{"formula": "cubic xenon (Xe)", "sg": "Fm-3m", "xc": "DFT (LDA)", "calculated direct band gap [eV]": 5.842, "expt.": "Xe (solid, Fm-3m): band gap = 9.3 eV (55 K)"}
{"formula": "MgSnO2", "sg": "I4mm", "xc": "vdW-DF3-opt2", "calculated direct band gap [eV]": 2.032}
{"formula": "orthorhombic Ga2BPAs2", "sg": "Imm2", "case": "(001) biaxial strain, ε∥ = +3%, ε⊥ = 0", "xc": "vdW-DF-cx", "calculated direct band gap [eV]": 0.616}
{"formula": "cubic copper monochloride (CuCl)", "sg": "F-43m", "case": "same cell size and shape as CuBr", "xc": "GW (G0W0 from PBE)", "calculated direct band gap [eV]": 1.049, "expt.": "unstrained CuCl (F-43m): band gap = 3.3 eV"}
{"formula": "antifluorite dimagnesium germanide", "sg": "Fm-3m", "xc": "GW (G0W0 from PBEsol)", "calculated direct band gap [eV]": 1.768, "expt.": "smallest direct gap = 1.64 eV"}
{"formula": "monoclinic In2CuNaSe2Te2", "sg": "C2", "xc": "hybrid DFT (HSE06)", "calculated direct band gap [eV]": 1.214}
{"formula": "monoclinic InAl5N6", "sg": "P2/m", "xc": "HSEsol", "calculated direct band gap [eV]": 4.942}
{"formula": "orthorhombic ordered Ba0.5Ca0.5Mg2P2", "sg": "Cmme", "xc": "PBEsol+D3(BJ)", "calculated direct band gap [eV]": 0.841}
{"formula": "triclinic C4H5N3O2", "sg": "P1", "xc": "PBEsol+D3(BJ)", "calculated direct band gap [eV]": 2.183}
{"formula": "Ag4SiGeS6", "sg": "P1", "case": "+2% uniaxial strain along [100]", "xc": "DFT (PBEsol)", "calculated direct band gap [eV]": 0.609}
{"formula": "monoclinic ZnPb4SeTe4", "sg": "Cm", "xc": "revM06", "calculated direct band gap [eV]": 2.362}
{"formula": "C6HF5O", "sg": "Cc", "case": "-1% uniaxial strain along [100]", "xc": "HSE06+D3(BJ)", "calculated direct band gap [eV]": 4.350, "strain-induced change in total energy [meV atom⁻¹]": 0.004, "σ (uniaxial, tension positive) [GPa]": -0.003}
{"formula": "stannite AZTS", "case": "under 3 GPa pressure", "xc": "r2SCAN0", "calculated direct band gap [eV]": 2.385}
{"formula": "orthorhombic C2N2Se3", "sg": "Pnma", "case": "same cell size and shape as C2N2S3", "xc": "HSE06+D3(BJ)", "calculated direct band gap [eV]": 2.856}
{"formula": "monoclinic ordered AlSiTe0.5Se0.5", "sg": "P2/m", "xc": "hybrid DFT (HSE06)", "calculated direct band gap [eV]": 1.838}
{"formula": "orthorhombic CdAg2GeS2Se2", "sg": "Fmm2", "xc": "MGGAC", "calculated direct band gap [eV]": 1.111}
{"formula": "rhombohedral SnSr2I6", "sg": "R-3m", "xc": "hybrid DFT (HSE06)", "calculated direct band gap [eV]": 2.801}
{"formula": "InGa4Sb5", "sg": "Imm2", "xc": "hybrid DFT (HSE06)", "calculated direct band gap [eV]": 0.590}
{"formula": "BaCdAsF", "sg": "P4/nmm", "case": "+0.75% uniaxial strain along [001]", "xc": "DFT (PBEsol)", "calculated direct band gap [eV]": 0.921}
{"formula": "orthorhombic ordered Ba0.25Sr0.75O2", "sg": "Pmm2", "xc": "hybrid DFT (HSE06)", "calculated direct band gap [eV]": 4.588, "median photon energy of the optical transitions [eV]": 11.48}
{"formula": "β-gallium monoselenide", "case": "uniaxially strained by +0.5% along [0001]", "xc": "TASK", "calculated direct band gap [eV]": 2.357, "expt.": "unstrained GaSe (P63/mmc): smallest direct gap = 1.97 eV (powder, diffuse reflectance)"}
{"formula": "triclinic Pb5GeO8", "sg": "P-1", "case": "biaxially strained by +1% in the (001) plane", "xc": "r2SCAN+rVV10", "calculated direct band gap [eV]": 2.666}
{"formula": "trigonal elemental sulfur (S)", "sg": "P3221", "xc": "hybrid DFT (HSE06)", "calculated direct band gap [eV]": 3.396}
{"formula": "triclinic C2H7N3O2", "sg": "P-1", "case": "biaxially strained by -1.2% in the (010) plane", "xc": "optB88-vdW", "calculated direct band gap [eV]": 3.783}
{"formula": "rhombohedral GaY2Sc2N5", "sg": "R-3m", "xc": "evGW0@r2SCAN", "calculated direct band gap [eV]": 1.848}
{"formula": "ordered SnSe0.75Te0.25", "case": "2D sheet, +1.5% equibiaxial in-plane strain", "xc": "hybrid DFT (HSE06)", "calculated direct band gap [eV]": 1.586, "hole effective mass (harmonic mean over directions) [m₀]": 0.234}
{"formula": "triclinic AlPS2Se2", "sg": "P1", "xc": "hybrid DFT (HSE06)", "calculated direct band gap [eV]": 3.153, "hole effective mass (harmonic mean over directions) [m₀]": 0.959, "G_Hill [GPa]": 15.47, "Hill Young's modulus EH [GPa]": 37.62, "ν (Hill average)": 0.216, "polycrystalline P-wave velocity [km s⁻¹]": 3.722}
{"formula": "orthorhombic HfO3", "sg": "Cmcm", "xc": "HSE06+D3(BJ)", "calculated direct band gap [eV]": 5.534, "median photon energy of the optical transitions [eV]": 11.97}
{"formula": "monoclinic Ga2TiF8", "sg": "C2/m", "xc": "hybrid DFT (HSE06)", "calculated direct band gap [eV]": 3.414, "hole effective mass (harmonic mean over directions) [m₀]": 1.210}
{"formula": "C12H8AgN5O3", "sg": "C2", "xc": "r2SCAN+D3(BJ)", "calculated direct band gap [eV]": 1.918}
{"formula": "monoclinic ordered Zn0.5Cd0.5GePAs", "sg": "C2", "case": "strained +1.5% in shear between [010] and [100]", "xc": "DFT (PBEsol)", "calculated direct band gap [eV]": 0.408}
{"formula": "monoclinic Cd2MgTe3", "sg": "C2", "case": "strained +3% in shear between [100] and [010]", "xc": "HISS+SOC", "calculated direct band gap [eV]": 1.784, "hole effective mass (harmonic mean over directions) [m₀]": 0.381}